{"formula": "CrVSe₄", "sg": "P-6m2, no. 187", "xc": "HSE06 hybrid DFT", "calculated band gap [eV]": 0.22}
{"formula": "C12H14CoN4O5Se2", "sg": "P-1", "xc": "r²SCAN+rVV10", "elastic constant (C24) [GPa]": -4.5, "elastic constant (C25) [GPa]": -1.1, "elastic constant (C26) [GPa]": 1.7, "elastic constant (C34) [GPa]": 1.8, "elastic constant (C35) [GPa]": -9.3, "elastic constant (C36) [GPa]": -0.3}
{"formula": "V₂FeB₂", "sg": "Immm, no. 71", "xc": "r2SCAN meta-GGA", "interband ε2 (3 eV)": 19, "interband ε2 (5 eV)": 10}
{"formula": "SrBiO2Cl", "sg": "Cmcm", "xc": "r2SCAN meta-GGA", "mean Bader charge (Sr) [e]": 1.64, "mean Bader charge (Bi) [e]": 1.81, "mean Bader charge (O) [e]": -1.30, "mean Bader charge (Cl) [e]": -0.84}
{"formula": "VCoGa", "sg": "P63/mmc", "xc": "r2SCAN meta-GGA", "hydrostatic bulk modulus [GPa]": 145}
{"formula": "Li₃ScTi₂S₆", "sg": "P-1, no. 2", "xc": "r2SCAN meta-GGA", "energy of formation [eV per atom]": -1.74}
{"formula": "ReFeP", "sg": "Pnma, no. 62", "xc": "r2SCAN meta-GGA", "sunlight absorbed by an opaque piece [%]": 42, "daylight through a 10 nm film [%]": 13, "width of hyperbolic range [eV]": 0.00, "mean interband ε2 from 800 to 2500 nm": 30}
{"formula": "Sc₄In₂O₉", "sg": "P-3c1, no. 165", "xc": "GW (G₀W₀@r²SCAN)", "calculated band gap [eV]": 5.85}
{"formula": "Pr3Ni", "sg": "Pnma", "xc": "r2SCAN meta-GGA", "electrons per atom (filled shells, Pr 5d)": 2.3, "band centre from the Fermi level (filled shells, Pr 5d) [eV]": -1.29, "electrons per atom (filled shells, Ni 3d)": 8.8, "band centre from the Fermi level (filled shells, Ni 3d) [eV]": -1.99}
{"formula": "Sr₃Ag₄Zn₄", "sg": "Immm, no. 71", "xc": "r2SCAN meta-GGA", "shear modulus [GPa]": 15.2, "Young's modulus [GPa]": 41.3, "Poisson ratio": 0.35, "density [g/cm³]": 6.00, "hydrostatic bulk modulus [GPa]": 45.5, "universal anisotropy index": 0.31}
{"formula": "C19H12F6O", "sg": "Pc", "xc": "r²SCAN+rVV10", "volume [Å³ per atom]": 9.8}
{"formula": "RbK2PuI6", "sg": "R3", "xc": "r²SCAN+U", "nearest neighbours (Pu–I) [Å]": 3.13, "nearest neighbours (K–I) [Å]": 3.48, "nearest neighbours (Rb–I) [Å]": 3.58}
{"formula": "LaMg3As3", "sg": "P63/mmc", "xc": "r²SCAN+rVV10", "volume [Å³ per atom]": 25.3}
{"formula": "LaPd₂Si₂", "sg": "I4/mmm, no. 139", "xc": "r2SCAN meta-GGA", "mean Bader charge (La) [e]": 1.60, "mean Bader charge (Pd) [e]": -0.75, "mean Bader charge (Si) [e]": -0.05}
{"formula": "Rb2XeF8", "sg": "Imm2", "xc": "r2SCAN meta-GGA", "cohesive energy with spin-orbit coupling [eV/atom]": 2.39}
{"formula": "Hf2ZrNbO", "sg": "P4/mmm", "xc": "r2SCAN meta-GGA", "energy of formation [eV per atom]": -1.10}
{"formula": "Ba₂Pd₃As₂", "sg": "P2₁/c, no. 14", "xc": "r²SCAN+rVV10", "quadrupole coupling size (As) [MHz]": 76.9, "highest NQR line (As) [MHz]": 42.5}
{"formula": "PuAm₄O₁₀", "sg": "I4/mmm, no. 139", "xc": "r2SCAN meta-GGA", "calculated whole band gap of the insulating spin [eV]": 3.49}
{"formula": "monoclinic ReO₂", "xc": "r2SCAN meta-GGA", "plasma frequency [eV]": 0.44, "rms Fermi velocity [×10⁵ m/s]": 1.08, "resistivity times mean free path [×10⁻¹⁶ Ω m²]": 292, "lowest plasma frequency [eV]": 0.40, "highest plasma frequency [eV]": 0.48, "resistivity times mean free path along best axis [×10⁻¹⁶ Ω m²]": 250}
{"formula": "ZrF4", "sg": "I41/amd", "measured": "ZrF4 (P42/m): volume = 12.04 Å³/atom (293 K, diffraction)", "xc": "r2SCAN meta-GGA", "volume [Å³ per atom]": 12.1}
{"formula": "VMoGaC", "sg": "P6₃mc, no. 186", "xc": "r2SCAN meta-GGA", "mean Bader basin volume (V) [Å³]": 9.5, "mean Bader basin volume (Mo) [Å³]": 13.7, "mean Bader basin volume (Ga) [Å³]": 17.0, "mean Bader basin volume (C) [Å³]": 9.9}
{"formula": "CaLa₃Fe", "sg": "Pm-3m, no. 221", "xc": "r2SCAN meta-GGA", "log moment slope with log volume": 2.59, "hydrostatic bulk modulus [GPa]": 24.4}
{"formula": "LiCeSnBr6", "sg": "P-31c", "xc": "HSE06 hybrid DFT", "calculated band gap [eV]": 3.54}
{"formula": "MgGaSn", "sg": "I4mm, no. 107", "xc": "r2SCAN meta-GGA", "colour CIELAB (L*)": 95, "colour CIELAB (a*)": -1, "colour CIELAB (b*)": 0.00, "colour CIELAB (C*)": 1}
{"formula": "RhPdCuGe", "sg": "F-43m", "xc": "r2SCAN meta-GGA", "reflectance (450 nm) [%]": 41, "reflectance (550 nm) [%]": 53, "reflectance (633 nm) [%]": 50, "reflectance (650 nm) [%]": 50}
{"formula": "CaNi₅P₃", "sg": "Cmcm, no. 63", "xc": "r2SCAN meta-GGA", "mean Bader charge (Ca) [e]": 1.43, "mean Bader charge (Ni) [e]": 0.08, "mean Bader charge (P) [e]": -0.61}
{"formula": "C₁₉H₁₅NO₅", "sg": "P-1, no. 2", "xc": "r²SCAN + SOC", "valence spin splitting [meV]": 0.00, "valence spin splitting coefficient α [eV Å]": 0.00, "conduction spin splitting [meV]": 0.00, "conduction spin splitting coefficient α [eV Å]": 0.00}
{"formula": "RaSr₂Sb₂", "sg": "P-3m1, no. 164", "xc": "r²SCAN+rVV10", "electrons per atom (filled shells, Sb 5s)": 1.8, "band centre from the valence band top (filled shells, Sb 5s) [eV]": -7.50, "electrons per atom (filled shells, Sb 5p)": 5.0, "band centre from the valence band top (filled shells, Sb 5p) [eV]": -0.63}
{"formula": "Ag6Se2S", "sg": "C2/c", "xc": "r2SCAN meta-GGA", "distance to the next valence band [eV]": 0.44}
{"formula": "BaCa2Mg9", "sg": "R-3m", "xc": "r2SCAN meta-GGA", "unscreened plasma energy of free electrons [eV]": 3.92, "lowest plasmon [eV]": 9.72, "plasmonic quality −ε1/ε2 at 633 nm": 1.2, "sunlight absorbed by an opaque piece [%]": 25, "daylight through a 10 nm film [%]": 35, "width of hyperbolic range [eV]": 0.00}
{"formula": "Sr₂Cu₂AsP", "sg": "P-6m2, no. 187", "xc": "r2SCAN meta-GGA", "elastic constant (C11) [GPa]": 156, "elastic constant (C12) [GPa]": 36.9, "elastic constant (C13) [GPa]": 33.9, "elastic constant (C33) [GPa]": 102, "elastic constant (C44) [GPa]": 41.3}
{"formula": "CsCo(SeO₄)₂", "sg": "P-1, no. 2", "xc": "r²SCAN+U", "electrons per atom (filled shells, O 2p)": 4.9, "band centre from the valence band top (filled shells, O 2p) [eV]": -2.19}